DFT results

The (110) surface of zinc-blende GaSb (F-43m) (10.8 Å film) was studied in GGA-PBE, where its electron affinity equals 3.82 eV. Experimentally, the (110) surface of GaSb (F-43m) has an electron affinity of 4.06 eV (single crystal, (110) face, photoelectric threshold minus gap).
Within DFT-LDA, a sheet of orthorhombic GeS (Pnma) (2 layers) is found to have an electron affinity of 3.76 eV. As measured, GeS (Pnma) has an electron affinity of 4.11 eV (photoemission ionisation energy minus band gap).
the (112̄0) ordered CdSe₀.₅Te₀.₅ surface (P3m1, no. 156) (thickness t = 4.5 Å) was studied in GGA-PBE, where its electron affinity equals 3.57 eV.
Within GGA-PBEsol, the (101̄0) Ga1 N3 Sc2 surface (P3̄m1, no. 164) (thickness t = 10.9 Å) is found to have an electron affinity of 3.33 eV.
Within GGA-PBE, the (0001) corundum-type In₂O₃ surface (R3̄c, no. 167) (thickness t = 4.9 Å) is found to have an electron affinity of 4.48 eV. In experiments on In2O3 (Ia-3), the electron affinity is 4.45 eV.
A two-dimensional structure of Bi6 S11 Sb2 Se1 was studied in HSE06@PBE (remark: doubtful), where its electron affinity equals 5.03 eV.
A neutral Mo-on-W antisite in a sheet of WMo2S6 (36-atom cell) was studied in DFT-LDA, where its electron affinity equals 4.42 eV.
the (110) zincblende GaP surface (F4̄3m, no. 216) (thickness t = 13.5 Å) was studied in PBE+D3(BJ), where its electron affinity equals 4.30 eV. Experiment gives it an electron affinity of 3.45 eV (single crystal, (110) face, cleaved surface, approximate preliminary value, photoemission).
A slab model of the (101̄0) surface of Cd1 Se1 (slab thickness of about 8 Å) was studied in rVV10, where its electron affinity equals 4.62 eV.
the (112̄0) ordered Hg₀.₅Zn₀.₅Te surface (R3m, no. 160) (thickness t = 6.8 Å) was studied in revPBE, where its electron affinity equals 3.78 eV.
A two-dimensional structure of Mo1 S5 Se1 W2 was studied in GGA-PBEsol (remark: doubtful), where its electron affinity equals 4.18 eV.
the (010) Pb1 S2 Sn1 surface (Amm2, no. 38) (thickness t = 10.2 Å) was studied in rVV10, where its electron affinity equals 4.12 eV.